Calculations on BiSbSe3 [P21/m] with GGA-PBEsol yield a volume of 29 Å³ per atom. With r²SCAN, we obtain for LuCoGa5 [P4/mmm, tetragonal] a volume of 16 Å³ per atom. Calculations on C16H15 [P-1, triclinic] (under an applied pressure of 0.5 GPa) with r2SCAN+D3(BJ) yield a volume of 8 Å³ per atom. Calculations on wurtzite HgS with GGA-PBEsol yield a volume of 26 Å³ per atom. In the lab, HgS (F-43m) shows a volume of 25.05 Å³/atom (diffraction). With r²SCAN, we obtain for ScAg2O4 [I41/a] a volume of 12 Å³ per atom. With mBEEF, we obtain for K2NiF4-type Ca2GeO4 (+0.5% axial strain in the [110] direction) a volume of 12 Å³ per atom. Experimentally, unstrained Ca2GeO4 (Pnma) has a volume of 14.46 Å³/atom (295 K, diffraction). With PET-MAD-S 1.6+D3(BJ) (machine-learned potential), we obtain for C3H12AlN [R3m, rhombohedral] (under an applied pressure of 3 GPa) a volume of 8 Å³ per atom. Calculations on ZnSnGePAs [P1, triclinic] (biaxially strained by +1% in the (001) plane) with GGA-PBEsol yield a volume of 22 Å³ per atom.